Calculated properties

Measurements on MgSb2O6 (P42/mnm) find a volume of 10.97 Å³/atom (diffraction).
Task: estimate the SevenNet-l3i5 (machine-learned potential) result for MgSb2O6 in C2/m.
Answer: cell volume per atom 13 Å³ per atom

Task: estimate the DFT (LDA) result for InAlSb2 in R3m (remark: doubtful: it includes the strain energy of another functional's geometry).
Answer: ΔE (vs. P-4m2 phase) 5.04 meV/atom

Q: What does r2SCAN+rVV10+SOC give for ZnPb3Se4 in I-42m?
A: The electron band mass is 0.51 m0.

Task: estimate the DFT-r2SCAN result for Sc2Se2Te in Immm.
Answer: d_max from Se to its first coordination shell 2.701 Å